Simulation summary

DFT (r2SCAN) run on SrCaPtAl in No. 160 finished: ab-plane electron-phonon resistivity at room temperature = 27.23 uOhm cm, c-axis resistivity due to electron-phonon scattering at room temperature = 41.94 uOhm cm, λ_e-ph = 0.447, electron mean free path λ (300 K) = 6.041 nm
DFT (r2SCAN) run on Y2Ir3Ga in R-3m finished: ab-plane electron-phonon resistivity at room temperature = 52.29 uOhm cm, c-axis resistivity due to electron-phonon scattering at room temperature = 22.33 uOhm cm, λ_e-ph = 0.472, electron mean free path λ (300 K) = 4.734 nm
DFT (r2SCAN) run on Sr2ScAg3 in No. 123 finished: ab-plane electron-phonon resistivity at room temperature = 21.85 uOhm cm, c-axis resistivity due to electron-phonon scattering at room temperature = 40.90 uOhm cm, λ_e-ph = 0.388, electron mean free path λ (300 K) = 5.789 nm
DFT (r2SCAN) run on Ni2Si3 in No. 194 finished: ab-plane electron-phonon resistivity at room temperature = 8.240 uOhm cm, c-axis resistivity due to electron-phonon scattering at room temperature = 16.62 uOhm cm, λ_e-ph = 0.392, electron mean free path λ (300 K) = 11.21 nm
DFT (r2SCAN) run on WRu4Al3 in P4/mmm finished: ab-plane electron-phonon resistivity at room temperature = 8.299 uOhm cm, c-axis resistivity due to electron-phonon scattering at room temperature = 11.44 uOhm cm, λ_e-ph = 0.156, electron mean free path λ (300 K) = 22.58 nm
DFT (r2SCAN) run on NbV3CN3 in No. 156 finished: ab-plane electron-phonon resistivity at room temperature = 21.25 uOhm cm, c-axis resistivity due to electron-phonon scattering at room temperature = 152.9 uOhm cm, λ_e-ph = 0.292, electron mean free path λ (300 K) = 6.000 nm
DFT (PBEsol) run on Hf2GaN in No. 160, at a pressure of 2.5 GPa finished: ab-plane electron-phonon resistivity at room temperature = 17.70 uOhm cm, c-axis resistivity due to electron-phonon scattering at room temperature = 33.54 uOhm cm, λ_e-ph = 0.334, electron mean free path λ (300 K) = 7.893 nm
DFT (PBEsol) run on YMgB4 in No. 191, SL with (m, n) = (1, 1) finished: ab-plane electron-phonon resistivity at room temperature = 28.14 uOhm cm, c-axis resistivity due to electron-phonon scattering at room temperature = 42.11 uOhm cm, λ_e-ph = 0.590, electron mean free path λ (300 K) = 5.579 nm
DFT (PBEsol) run on Pd5SnP in P4/mmm finished: ab-plane electron-phonon resistivity at room temperature = 19.42 uOhm cm, c-axis resistivity due to electron-phonon scattering at room temperature = 16.18 uOhm cm, λ_e-ph = 0.316, electron mean free path λ (300 K) = 9.455 nm
DFT (PBEsol) run on ScZn2 in No. 189 finished: ab-plane electron-phonon resistivity at room temperature = 60.57 uOhm cm, c-axis resistivity due to electron-phonon scattering at room temperature = 22.49 uOhm cm, λ_e-ph = 0.364, electron mean free path λ (300 K) = 5.391 nm
DFT (r2SCAN) run on SrLaCu2P2 in No. 164, fixed SrLaPt2P2 cell finished: ab-plane electron-phonon resistivity at room temperature = 53.96 uOhm cm, c-axis resistivity due to electron-phonon scattering at room temperature = 685.0 uOhm cm, λ_e-ph = 0.393, electron mean free path λ (300 K) = 4.213 nm
DFT (r2SCAN) run on Sc2HfInC in No. 123 finished: ab-plane electron-phonon resistivity at room temperature = 26.82 uOhm cm, c-axis resistivity due to electron-phonon scattering at room temperature = 20.64 uOhm cm, λ_e-ph = 0.195, electron mean free path λ (300 K) = 9.150 nm
DFT (PBEsol) run on CaGeN in P4/nmm finished: ab-plane electron-phonon resistivity at room temperature = 12.73 uOhm cm, c-axis resistivity due to electron-phonon scattering at room temperature = 166.6 uOhm cm, λ_e-ph = 0.519, electron mean free path λ (300 K) = 10.12 nm
DFT (r2SCAN) run on Heusler ScPd2Sn, under uniaxial strain of +3% in the [001] direction finished: ab-plane electron-phonon resistivity at room temperature = 50.89 uOhm cm, c-axis resistivity due to electron-phonon scattering at room temperature = 46.40 uOhm cm, λ_e-ph = 0.783, electron mean free path λ (300 K) = 3.538 nm [experimental value: unstrained ScPd2Sn (Fm-3m): electron–phonon coupling constant = 0.52 (polycrystal, by McMillan's formula, inverted McMillan formula from Tc and the Debye temperature); unstrained ScPd2Sn (Fm-3m): resistivity = 86.38 μΩ cm (polycrystal, 300 K, ac van der Pauw four-probe)]
DFT (PBEsol) run on VMoAs2 in No. 164, fixed VMoP2 cell finished: ab-plane electron-phonon resistivity at room temperature = 21.84 uOhm cm, c-axis resistivity due to electron-phonon scattering at room temperature = 14.45 uOhm cm, λ_e-ph = 0.247, electron mean free path λ (300 K) = 7.403 nm
DFT (r2SCAN) run on Nb3C2 in No. 160, fixed Zr3C2 cell finished: ab-plane electron-phonon resistivity at room temperature = 63.51 uOhm cm, c-axis resistivity due to electron-phonon scattering at room temperature = 105.0 uOhm cm, λ_e-ph = 1.119, electron mean free path λ (300 K) = 2.101 nm
DFT (r2SCAN) run on Sr2CaAl in No. 99 finished: ab-plane electron-phonon resistivity at room temperature = 38.41 uOhm cm, c-axis resistivity due to electron-phonon scattering at room temperature = 26.46 uOhm cm, λ_e-ph = 0.334, electron mean free path λ (300 K) = 6.360 nm
DFT (r2SCAN) run on Ir2Cu3Al3 in P-62m finished: ab-plane electron-phonon resistivity at room temperature = 12.70 uOhm cm, c-axis resistivity due to electron-phonon scattering at room temperature = 14.68 uOhm cm, λ_e-ph = 0.301, electron mean free path λ (300 K) = 11.28 nm
DFT (r2SCAN) run on Mg2ZnCu3 in No. 166 finished: ab-plane electron-phonon resistivity at room temperature = 5.364 uOhm cm, c-axis resistivity due to electron-phonon scattering at room temperature = 4.155 uOhm cm, λ_e-ph = 0.254, electron mean free path λ (300 K) = 19.29 nm
DFT (PBEsol) run on Al4Si in No. 87 finished: ab-plane electron-phonon resistivity at room temperature = 5.609 uOhm cm, c-axis resistivity due to electron-phonon scattering at room temperature = 5.350 uOhm cm, λ_e-ph = 0.726, electron mean free path λ (300 K) = 10.19 nm
DFT (PBEsol) run on face-centered cubic platinum, under uniaxial strain of +2% in the [111] direction finished: ab-plane electron-phonon resistivity at room temperature = 7.772 uOhm cm, c-axis resistivity due to electron-phonon scattering at room temperature = 8.799 uOhm cm, λ_e-ph = 0.555, electron mean free path λ (300 K) = 5.830 nm [experimental value: unstrained Pt (Fm-3m): resistivity = 9.8 μΩ cm (annealed), resistivity = 9.8 μΩ cm (293 K, conductivity), electron–phonon coupling constant = 0.6 (empirical, from tunnelling, Tc and specific heat)]
DFT (r2SCAN) run on SrRu2Ge2 in No. 139 finished: ab-plane electron-phonon resistivity at room temperature = 26.02 uOhm cm, c-axis resistivity due to electron-phonon scattering at room temperature = 32.85 uOhm cm, λ_e-ph = 0.216, electron mean free path λ (300 K) = 10.41 nm
DFT (r2SCAN) run on Hf4Si2CN in No. 164 finished: ab-plane electron-phonon resistivity at room temperature = 20.52 uOhm cm, c-axis resistivity due to electron-phonon scattering at room temperature = 32.01 uOhm cm, λ_e-ph = 0.607, electron mean free path λ (300 K) = 5.516 nm
DFT (r2SCAN) run on TaNbC in No. 157 finished: ab-plane electron-phonon resistivity at room temperature = 40.59 uOhm cm, c-axis resistivity due to electron-phonon scattering at room temperature = 27.95 uOhm cm, λ_e-ph = 0.339, electron mean free path λ (300 K) = 6.014 nm
DFT (PBEsol) run on ScZrGe in No. 129 finished: ab-plane electron-phonon resistivity at room temperature = 39.24 uOhm cm, c-axis resistivity due to electron-phonon scattering at room temperature = 83.65 uOhm cm, λ_e-ph = 0.458, electron mean free path λ (300 K) = 3.621 nm
DFT (r2SCAN) run on hexagonal close-packed metallic rhodium finished: ab-plane electron-phonon resistivity at room temperature = 10.83 uOhm cm, c-axis resistivity due to electron-phonon scattering at room temperature = 7.181 uOhm cm, λ_e-ph = 0.543, electron mean free path λ (300 K) = 4.753 nm [experimental value: Rh (Fm-3m): resistivity = 4.5 μΩ cm (electrical conductivity), electron–phonon coupling constant = 0.27 (empirical, from tunnelling, Tc and specific heat)]
DFT (r2SCAN) run on CaPdZnGa in No. 160 finished: ab-plane electron-phonon resistivity at room temperature = 21.22 uOhm cm, c-axis resistivity due to electron-phonon scattering at room temperature = 110.7 uOhm cm, λ_e-ph = 0.900, electron mean free path λ (300 K) = 4.458 nm
DFT (PBEsol) run on tungsten tetraboride in No. 194 finished: ab-plane electron-phonon resistivity at room temperature = 29.22 uOhm cm, c-axis resistivity due to electron-phonon scattering at room temperature = 5.392 uOhm cm, λ_e-ph = 0.201, electron mean free path λ (300 K) = 26.92 nm
DFT (r2SCAN) run on Hf2TaIn in P4/mmm (remark: doubtful) finished: ab-plane electron-phonon resistivity at room temperature = 39.40 uOhm cm, c-axis resistivity due to electron-phonon scattering at room temperature = 98.49 uOhm cm, λ_e-ph = 0.841, electron mean free path λ (300 K) = 2.672 nm
DFT (r2SCAN) run on Mg2ZrCu in No. 139 finished: ab-plane electron-phonon resistivity at room temperature = 34.52 uOhm cm, c-axis resistivity due to electron-phonon scattering at room temperature = 41.50 uOhm cm, λ_e-ph = 0.361, electron mean free path λ (300 K) = 7.158 nm
DFT (r2SCAN) run on CaNi2As2 in No. 164 finished: ab-plane electron-phonon resistivity at room temperature = 14.27 uOhm cm, c-axis resistivity due to electron-phonon scattering at room temperature = 37.53 uOhm cm, λ_e-ph = 0.372, electron mean free path λ (300 K) = 7.350 nm
DFT (r2SCAN) run on NiCu3 in No. 139 finished: ab-plane electron-phonon resistivity at room temperature = 2.519 uOhm cm, c-axis resistivity due to electron-phonon scattering at room temperature = 2.065 uOhm cm, λ_e-ph = 0.084, electron mean free path λ (300 K) = 36.36 nm [experimental value: Cu0.75Ni0.25 (alloy, Fm-3m): resistivity = 30.6 μΩ cm (polycrystal, 293 K, annealed, nominal composition)]